- NiCoGe, (10-10)-oriented slab, film thickness ~11 Å, plane indexed on the ordered lattice, Pt replacing the outermost Co atoms: DFT-LDA net moment 0.00 μB/atom
- MnNi3Ga (space group C2/c): SOGGA net moment 0.72 μB/atom
- ZnAgGd2 (space group P4/mmm, #123), (110) surface plane, film 5.1 angstroms in thickness: r²SCAN net moment 4.06 μB/atom
- EuVO4 (space group I41/a): r²SCAN net moment 1.00 μB/atom
- FeNb2O6 (iron(II) niobate) (space group C2/m, #12), (010) surface plane, film 7.5 angstroms in thickness: r²SCAN net moment 0.44 μB/atom
- GaFe2Mn (space group Immm, #71): GGA-PBEsol (remark: doubtful: it relaxed to a cell whose proportions differ from the given one's by over 8%) net moment 1.45 μB/atom
- CrCuBaTe3 (space group P21/m, #11), (010) surface plane, film 6.3 angstroms in thickness: r2SCAN+rVV10 net moment 0.50 μB/atom
- Ru6Mn3Cr2Nb (space group C2/m, #12): r²SCAN net moment 1.21 μB/atom
- ScHfIrCo (space group F-43m), (110) surface, 6.7 Å film: GGA-PBEsol net moment 0.02 μB/atom
- rock-salt americium phosphide: PBEsol+SOC net moment 2.80 μB/atom
- SnIn4AlMn6Zr (space group P-6m2, #187): BEEF-vdW net moment 1.23 μB/atom
- CoFe3 (space group P4/nmm, #129), (100) surface plane, film 7.0 angstroms in thickness: GGA-PBEsol net moment 2.45 μB/atom
- double perovskite Ca2FeOsO6 (space group P21/c), (010) surface, 11.0 Å film: r2SCAN+rVV10 (remark: doubtful: the run may have ended in a false, metastable or unconverged electronic or spin state) net moment 0.70 μB/atom
- CrScAs2 (space group R-3m, #166), (11-20) surface plane, film 3.8 angstroms in thickness: DFT-LDA net moment 0.72 μB/atom
- MnY2AsO8 (space group I-4m2, #119), (100) surface plane, film 10.6 angstroms in thickness: r2SCAN+rVV10 net moment 0.17 μB/atom
- SmKF4 (space group Pnma, #62), (001) surface plane, film 7.7 angstroms in thickness: HSE net moment 0.83 μB/atom
- Nb2CrRu (space group P4/mmm), (110) surface, 6.6 Å film: mBEEF net moment 0.41 μB/atom
- PuSi (plutonium monosilicide) (space group Pnma, #62), (001) surface plane, film 5.6 angstroms in thickness: PBEsol+SOC net moment 2.76 μB/atom
- MnTlCs2Cl6 (space group Fm-3m, #225), (110) surface plane, film 11.2 angstroms in thickness: DFT-LDA net moment 0.40 μB/atom
- L12 Ni3Cr: HSE (remark: doubtful: the run may have ended in a false, metastable or unconverged electronic or spin state) net moment 1.27 μB/atom
- V2CrB6 (space group P6/mmm): rMS-RPBEl net moment 0.12 μB/atom
- L10 FeNi (space group P4/mmm): r²SCAN net moment 1.78 μB/atom; vs measured: Fe0.5Ni0.5 (alloy, Fm-3m): saturation moment per atom = 1.69 μB (experimental value quoted from Swartzendruber et al.)
- MnPd8 (space group I4/mmm), (110) surface, 11.6 Å film: r²SCAN net moment 0.73 μB/atom
- Ru2PuSi2 (space group I4/mmm, #139): GGA-PBEsol net moment 1.01 μB/atom